| Crystal | Symmetry | Case | Theory | Remark | Result | experimental value |
|---|---|---|---|---|---|---|
| Hg5Se4Te | I-4m2 | +2% uniaxial strain along [001] | DFT-LDA | - | mean atomic volume 29.3 Å³/atom | - |
| trigonal Al2InGa3As6 | #157 | (0001) biaxial strain, ε = -0.8% | GGA-PBEsol | without LO-TO splitting | top zone-centre optical mode 367 cm^-1 | - |
| tetragonal PtCd3Se3Te | #123 | - | PET-MAD-S 1.6 (machine-learned potential) | - | elastic modulus C44 18.20 GPa; VRH Poisson's ratio 0.335; longitudinal sound velocity vl (polycrystalline) 3.681 km/s; polycrystalline shear wave velocity 1.833 km/s; θD from elastic constants 216.0 K | - |
| rhombohedral magnesium metagermanate | #155 | (0001) biaxial strain, ε = -2.4% | rigid-ion Morse (force field) | - | strain energy 15.02 meV/atom; mean in-plane stress σ∥ (positive = tensile) -10.64 GPa | - |
| cubic sodium sulfide | #225 | - | DFT-LDA | without LO-TO splitting | top zone-centre optical mode 221 cm^-1 | - |
| Cu2ZnHfS4 | I-4 | - | PET-OMAD-S (machine-learned potential) | - | compression modulus 83 GPa | - |
| tetragonal Sr2ZrTiO6 | #87 | - | GGA-PBEsol | - | static relative permittivity 79.3 | - |
| rhombohedral CoAg2Cu | #160 | uniaxial [0001] strain of -1% | GGA-PBE | - | lattice parameter along the a axis 2.763 angstrom; cell length c 26.73 angstrom; density ρ 9.535 g cm⁻³; average nearest-neighbor distance 2.629 angstrom; minimum first-shell distance around Cu 2.510 angstrom; longest Cu–X distance (X = first-shell neighbor) 2.763 angstrom | - |
| Ta4Nb4As3P5 | Pm | +1.6% uniaxial strain along [100] | GGA-PBE | - | longest Ta–X distance (X = first-shell neighbor) 2.648 angstrom; average Poisson strain -0.501 % | - |
| orthorhombic HfZrTi2O8 | #21 | (100) biaxial strain, ε = -2% | GGA-PBE | doubtful | conduction-band effective mass 0.77 m₀ | - |
| fluorite titanium dioxide | #225 | - | GGA-PBEsol | - | mean atomic volume 9.1 Å³/atom | TiO2 (P42/mnm): volume 10.39 Å³/atom (300 K, diffraction) |
| molybdenum diselenide | - | sheet | r²SCAN | without LO-TO splitting | top zone-centre optical mode 353 cm^-1 | - |
| rhombohedral SnCdF4 | #166 | - | SevenNet-0 (machine-learned potential) | - | elastic modulus C44 27.57 GPa; VRH Poisson's ratio 0.412; longitudinal sound velocity vl (polycrystalline) 4.368 km/s; polycrystalline shear wave velocity 1.689 km/s; θD from elastic constants 230.2 K | - |
| CdCo3O4 | Cm | - | GGA-PBEsol | not the ground state | formation energy -0.70 eV/atom | - |
| monoclinic Bi4PO4Cl | #12 | - | GGA-PBEsol | - | formation energy -0.97 eV/atom | - |
| trigonal Ca2PbF6 | #164 | (11-20) in-plane biaxial strain of +1%, no out-of-plane cell relaxation | RPBE | - | theoretical direct band gap 5.133 eV | - |